DFT results

One impact of a neutral 25 eV Ar atom on Cl-terminated Si(100)-(2×1) (one Cl per dimer atom) (incident along the normal, on a line that passes 0.51 Å from Cl 1.9 Å above the top and 0.27 Å from Si at the top, slab at 0 K, depths below the host's highest atom, negative above it) was studied in r2SCAN molecular dynamics (remark: one trajectory, not a mean), where its slab kinetic energy at 284 fs equals 8.63 eV and its slab kinetic energy at 452 fs equals 6.36 eV.

Within HSE06 on r2SCAN geometries, rhombohedral InGaZnO4 (R3m) with Nb substituting for 11.1% of the Ga (1.4×10²¹ dopants per cm³) (crystal with separate Ga and Zn layers, neutral dopants in a periodic supercell, undoped r2SCAN lattice parameters, Cs site symmetry, without SOC) (remark: not checked against measurements; another form is close in energy, and other methods may prefer it) is found to have a theoretical average majority-spin in-gap impurity band energy relative to the VBM of 2.88 eV, a theoretical minimum energy E_min of the impurity-derived majority-spin gap states (vs. VBM) of 2.88 eV, a theoretical top of the majority-spin in-gap impurity band relative to the VBM of 2.90 eV, a majority-spin in-gap impurity band (IB) filling factor of 100 %, a proportion of the impurity-induced majority-spin gap states residing on niobium of 76 % and a percentage of the dopant-induced majority-spin band in the gap residing on the atoms next to niobium of 16 %.

Within r2SCAN ΔSCF on r2SCAN+rVV10 geometries, a surface Ti atom (bonded to H and 8 Si; level with the adsorbate-free surface's top heavy atom) beside intact adsorbed SiH2Cl2 on clean C54 TiSi2(001) surface (adsorbed at an areal density of 0.64/nm²) (remark: its lab check passed, but had no case like this; the thin slab distorts; the surface is metastable, as it has a lower form; at best metastable, as a reacted form is lower) is found to have a Ti 2p3/2 binding energy shift relative to the substrate peak of 0.56 eV, a Ti 2p3/2 initial-state shift vs. the substrate line of 0.95 eV and a screening component of the substrate-referenced titanium 2p3/2 binding-energy shift of -0.39 eV.

a single Ir adatom on Ir(111) with 25% of the surface-layer atoms replaced by Ag was studied in r2SCAN+rVV10 (remark: the added element's arrangement is assumed), where its nearest Ir neighbor distance in the transition-state geometry of the most favorable hop equals 2.31 Å, its transition-state height above the clean surface's topmost atom, for the lowest-barrier hop equals 1.55 Å, its Bader charge at the transition state for the most favourable hop equals -0.09 e and its size of the adatom's Hirshfeld spin moment at the activated state of the easiest hop equals 1.34 μ_B.

Within RPBE ΔSCF on r2SCAN+rVV10 geometries, an I atom (bonded to Hf, and to 2 Mo of the surface) of intact adsorbed HfI4 on Mo(110)-(2×1) with 0.5 ML of O in threefold hollow sites (adsorbed at an areal density of 0.89/nm²) (remark: not checked against measurements) is found to have an I 3d5/2 binding energy shift relative to I bonded to Hf in gas-phase HfI4 (work function of the adsorbate-free surface added) of -1.71 eV.

gaseous V(CF3)Cl3 (name: trichloro(trifluoromethyl)vanadium) was studied in ωB97M-V//ωB97X-D3(BJ), where its V 3d component of the MO emptied upon vertical ionization equals 75 %, its Cl 3p component of the MO emptied upon vertical ionization equals 22 % and its rms radius of the orbital vacated by ionization without geometry relaxation equals 1.3 Å.

Br on Se's site in γ-InSe in R3m (on the 3a site with 3 In neighbours at a mean 2.65 Å, with the pure elements as reservoirs) was studied in HSE06 hybrid DFT (remark: not checked against measurements), where its defect formation energy E^f for a mid-gap Fermi level equals 0.41 eV, its stable charge state q at midgap EF equals 1 e and its E_form at the VBM (q = +1) equals -0.17 eV.

thermally activated (plasma-free) ALD of MoSi2 on tetragonal MoSi2(112) with Si termination, half-cycles in the order MoI4, Si2H6 (doses: 10 Pa for 2 s then 100 Pa for 10 s, with 5 s purges) was studied in a mean-field microkinetic model on r2SCAN+rVV10//rev-vdW-DF2 (worse than guessing on published processes) (remark: this model missed its lab check; growth from the precursor alone may be false; some by-products' volatility is assumed; saturation is unsure, as dense layers rebuild the surface; self-limited growth; the amount may depend on the film's assumed reach), where its net Mo gain per ALD cycle at a substrate temperature of 300 °C equals 12 atoms/nm², its net Si gain per ALD cycle at a substrate temperature of 300 °C equals 24 atoms/nm², its net Mo gain per ALD cycle at a substrate temperature of 400 °C equals 17 atoms/nm² and its net Si gain per ALD cycle at a substrate temperature of 400 °C equals 35 atoms/nm².

An In atom (bonded to 5 O at 2.00 to 2.25 Å) in low-density amorphous structure of InGaZnO4 at 4.75 grams per cubic centimetre (melt-quench model no. 5, without defects) was studied in r2SCAN with semicore states (remark: such values missed their lab check, which had only other elements; a learned potential made the glass; the sign means little, as η is near 1), where its C_Q(¹¹⁵In) equals -225 MHz.

hydrogen interstitial near the heterointerface of an amorphous HfO2 film on amorphous Al2O3 (on the a-HfO2 side, 4.5 Å from interface 2, bonds: 1 O at charge +1, 2 Hf at charge -1, Fermi level at the valence band maximum of a-HfO2, chemical potential from H2 molecules) was studied in r2SCAN meta-GGA (remark: one site in one model; not checked against measurements), where its formation energy (q = +1) equals -2.12 eV.

La_i in a-SiOCN:H (11% H) (q = +3 e, Fermi level in mid-gap, arithmetic mean over the global-minimum sites of the cells) was studied in HSE06 on r2SCAN geometries (remark: not checked against measurements; the glass is a bond-switching model), where its incorporation energy relative to an isolated La atom equals -3.58 eV.

A surface Si atom (bonded to 3 Co and 3 Si, and to Se of the adsorbate; level with the adsorbate-free surface's top heavy atom) beside reacted H2Se (split into HSe (on Co and Si) and H (on Co)) on adsorbate-free (111) surface of CoSi2 with Si/Co/Si as its top three atomic layers (adsorbed at an areal density of 0.91/nm²) was studied in PBEsol ΔSCF on r2SCAN+rVV10 geometries (remark: its lab check passed, but had no case like this; other products may be lower), where its Si 2p3/2 BE (vs. EF, one-point calibration to experiment) equals 99.53 eV and its Si 2p3/2 binding energy shift relative to the substrate peak equals -0.05 eV.

the reaction Mo(N(CH3)2)* + H* → Mo* + HN(CH3)2* on Si-terminated Mo3Si(110) was studied in rev-vdW-DF2 (remark: this method missed its lab check; the saddle is only one stage's, and another may be higher; DFT didn't follow the whole path), where its reaction barrier referenced to the separately adsorbed reactants equals 1.47 eV.

The reaction SiH2I2 → SiHI2* + H* on bare Cu(111) surface (A = 0.88 nm² per cell) was studied in optB88-vdW//r2SCAN+rVV10 (remark: not checked against measurements), where its ΔEr for forming the adsorbed products from the non-interacting reactants equals -1.11 eV.

gaseous Zr(NMe2)4 (name: tetrakis(dimethylamido)zirconium (TDMAZ)) was studied in ωB97X-D3(BJ), where its zero-point energy equals 8.886 eV.

Within r2SCAN+rVV10, a freestanding HfO2 membrane with (100) faces and 6 cation layers, derived from the centrosymmetric Pbcn polymorph (Miller indices referred to a 4.9 × 5.7 × 5.2 Å cell, 1 HF adsorbed per 30 Å² surface cell on each side) (remark: not checked against measurements) is found to have a bond length averaged over surface fluorine atoms attached to 1 cation of 1.96 Å, an average partial charge (Bader) on surface F attached to 1 cation of -0.75 e, an average metal–oxygen bond distance for surface O bonded to 2 cations of 1.95 Å, a mean Bader charge of 2-coordinate oxygen at the surface of -1.20 e, an average metal–oxygen bond distance for surface O bonded to 3 cations of 2.07 Å and a mean Bader charge of 3-coordinate oxygen at the surface of -1.29 e.

theta-TaN was studied in RPBE + Boltzmann transport (remark: the same calculation in r2SCAN missed its lab check), where its phonon-limited electrical resistivity along a at 295 K equals 28.5 uOhm cm, its ρc(295 K), phonon-limited equals 43.2 uOhm cm and its directionally averaged electron-phonon resistivity at 295 K equals 32.1 uOhm cm.

Si at 12.3 atoms per nm² sandwiched between hcp Ru(0001) leads (bottom-up layer sequence, 0° between close-packed rows) was studied in r2SCAN meta-GGA (remark: this method missed its lab check; an idealized interface; the parted faces rebuild; a lower structure may exist), where its W_sep (weakest cleavage plane) equals 4.05 J m-2.

A defect pair of silicon-site germanium and interstitial oxygen in alpha-quartz SiO2 (charge state -2, C1 symmetry) was studied in PBEsol at r2SCAN's lattice, where its O-Si bond distance at the defect site equals 1.672 Å.

Within ωB97M-V/C-PCM//B3LYP-D4, the aqueous cleavage of the Si-O bond of Si(OH)2-O in the ring Si(OH)2O(Si(OH)2O) (a cluster model of strained SiO2) by water (helped by H3PO4) (extra explicit waters: 3, etchant: 1 M, mechanism: associative) (remark: this method missed its lab check) is found to have an overall free-energy barrier ΔG‡ (25 °C, largest climb from the reactants or any earlier minimum) of 37.2 kJ/mol and a log10 of the per-bond transition state theory rate in s⁻¹ at 25 °C in 1 M etchant of 6.3.

the aqueous cleavage of the Si-Si bond of Si(GeH3)2(OH)-SiH3 (a cluster model of SiGe) by OH⁻ (3 further explicit waters, etchant at 1 mol/L, associative path) was studied in r2SCAN-D4/SMD//B3LYP-D4 (remark: this method missed its lab check; the change with temperature is unreliable), where its log10 of the per-bond transition state theory rate in s⁻¹ at 80 °C in 1 M etchant equals 4.1.

Within r2SCAN ΔSCF on HSE06 geometries, an O atom (bonded to 2 Si at 1.59 to 1.63 Å with an angle of 127°; 1.6 Å from the defect's centre; 2.8 Å into the amorphous SiO2 from the interface at the Si face (0001) of 4H-SiC) at a Si dangling bond (backed by three O) (charge +1; 4.3 Å into the amorphous SiO2 from the interface at the Si face (0001) of 4H-SiC) in a stack of SiO2 on the polar faces of 4H-SiC (remark: atoms' shifts narrowly missed their lab check; one small model of the interface) is found to have a ΔBE(O 1s) vs. the interior mean of defect-free amorphous SiO2 of 1.34 eV.

Within optB86b-vdW on r2SCAN geometries, a neutral tantalum vacancy defect in TaB2 in P6/mmm (remark: not checked against measurements) is found to have a formation energy relative to bulk Ta of 0.42 eV.

Within PBEsol ΔSCF on HSE06 geometries, a Si atom (bonded to 3 O at 1.62 to 1.64 Å and 1 Si at 2.42 Å; 1.3 Å into the amorphous SiO2 from the interface) in a stack of SiO2 on Si(001) (remark: atoms' shifts narrowly missed their lab check; one small model of the interface; the frozen core made Si's shifts 12% too large in test molecules; includes this model's interface dipole) is found to have a silicon 2p binding energy minus its average over the interior of the Si layer of 2.64 eV, an initial-state component of the Si 2p chemical shift from the mean peak position inside the silicon of 1.42 eV and a final-state (relaxation) component of the Si 2p chemical shift referenced to the mean peak position inside the silicon of 1.22 eV.

Within ωB97M-V//ωB97X-D3(BJ), the gas-phase dissociative electron attachment e⁻ + GeEtCl → GeCl + C2H5⁻ (remark: not checked against measurements) is found to have a thermochemical threshold at 0 K of 2.78 eV.

Within GGA-PBEsol, C-for-O substitution in the TaN(001)/a-SiO2/TaN(001) stack (excess O: 4.0 nm⁻²) (distance to the outermost electrode plane 2.3 Å, interface 1, neighbours: 1 Si, 1 Ta, sheet density 8.0×10¹³ cm⁻²) (remark: one site in one model; only its sign was checked against measurements) is found to have an electron Schottky barrier shift (positive if the effective work function rises) of 0.19 eV.

wurtzite-structure GaN containing 4.17 at.% magnesium and 4.17 at.% hafnium relative to total cations (cell relaxed to zero stress, single Ga44Mg2Hf2N48 SQS, all units switched together via the layered hexagonal phase) was studied in GGA-PBEsol (remark: the same calculation in r2SCAN+rVV10 missed its lab check; real films switch at far lower fields), where its homogeneous-switching coercive field from the path's steepest slope, forward equals 34.8 MV/cm and its intrinsic coercive field from the maximum slope of the switching path, backward equals 34.0 MV/cm.

Within r2SCAN meta-GGA, an O atom (bonded to 3 In and 1 Zn; 3.61 Å from the defect) at an O vacancy (charge 0; the missing O was bonded to 1 In and 3 Zn; nearest metals In at 1.2 Å, Zn at 2.0 Å, Zn at 2.4 Å, Zn at 2.8 Å and Zn at 3.3 Å) in amorphous indium gallium zinc oxide with an atomic ratio of In:Ga:Zn = 3:1:1 (remark: not checked against measurements; a learned potential made the glass; with the core hole its sign may differ) is found to have an O 1s binding energy shift in the initial-state approximation, relative to the O mean in the pristine film of -0.14 eV and an initial-state contribution to the O 1s binding energy shift, referenced to the same atom with no defect present of -0.11 eV.

An O vacancy (charge +1; the missing O was bonded to 2 In and 2 Zn; nearest metals Zn at 2.0 Å, In at 2.1 Å, In at 2.3 Å, Zn at 2.5 Å and In at 3.2 Å) in amorphous indium gallium zinc oxide with an atomic ratio of In:Ga:Zn = 1:1:2 was studied in HSE06 on r2SCAN geometries (remark: not checked against measurements; a learned potential made the glass; this form is never the stable one in HSE06), where its standard deviation σ of the entire In, Ga and H hyperfine pattern in ESR equals 209.3 mT, its RMS field spread σB of the whole In, Ga and H EPR hyperfine pattern about its center of gravity (largest single-nucleus contribution excluded) equals 82.1 mT and its fractional spin participation ratio in a supercell of approximately 160 atoms equals 0.086.

Pt2Si(211) in I4/mmm (outer planes as cut: Pt/Si/Pt/Pt at depths of 0.0/0.4/0.8/1.7 Å, axes: 4.0 × 4.0 × 6.0 Å) was studied in RPBE//rev-vdW-DF2 (remark: not checked against measurements), where its work function equals 4.7 eV. In the lab, Pt2Si (I4/mmm) shows a work function of 5.17 eV (photoemission in ultrahigh vacuum).

Within ωB97M-V/SMD//B3LYP-D4 with 12 explicit outer waters, [Al(C6H5O)(H2O)5]²⁺(aq) (octahedral, singlet, ligand bound by 1 phenolic O; ligand, in any protonation state: phenolate) is found to have a combined IAO charge of all outer-sphere H2O molecules of 0.67 e.

An O atom (neighbours Ga at 1.87 Å (which has 4 O), Ga at 1.87 Å (4 O), Ga at 2.00 Å (4 O); 4.96 Å from the defect) at an O vacancy holding one H (charge 0; as H on metal; the missing O was bonded to 1 In, 2 Ga and 1 Zn; nearest metals Ga at 1.8 Å, Zn at 2.1 Å, In at 2.3 Å, Ga at 2.5 Å and Ga at 3.5 Å) in amorphous indium gallium zinc oxide with an atomic ratio of In:Ga:Zn = 1:4:1 was studied in r2SCAN meta-GGA (remark: a learned potential made the glass; it may ionize in a larger cell; this form is never the stable one in HSE06), where its Ns↑ − Ns↓ in the atom's PAW sphere equals 0.014 electrons and its p component of the local spin magnetization in the PAW sphere equals 0.033 electrons.